First-principles data

Experimentally, CsSnCl3 (Pm-3m) has an optical gap of 2.83 eV (at room temperature, by diffuse reflectance, on a powder). cubic CsSnCl3 (space group Pm-3m) was studied in r²SCAN, where its r²SCAN energy gap without spin-orbit interaction equals 0.84 eV. As measured, GaTe (C2/m) has a band gap of 1.69 eV (298 K). Within r²SCAN, monoclinic gallium telluride is found to have a r²SCAN energy gap without spin-orbit interaction of 1.33 eV. Within r²SCAN, Bi2AlTe2BrCl4 (space group C2/c) is found to have a r²SCAN energy gap without spin-orbit interaction of 1.25 eV. Within r²SCAN, C₁₆H₁₂BrFO₂S (space group P1̄) is found to have a r²SCAN energy gap without spin-orbit interaction of 3.55 eV. Li₄CdO₃ (space group R3̄m) was studied in r²SCAN, where its r²SCAN energy gap without spin-orbit interaction equals 3.16 eV. La₂Cu₂O₂TeSe (space group P4mm) was studied in r²SCAN, where its r²SCAN energy gap without spin-orbit interaction equals 1.62 eV. Rb₂Yb₂SbAs (space group P4mm) was studied in r²SCAN, where its r²SCAN energy gap without spin-orbit interaction equals 0.22 eV. RbKWS4 (space group P21/m) was studied in r²SCAN, where its r²SCAN energy gap without spin-orbit interaction equals 2.25 eV.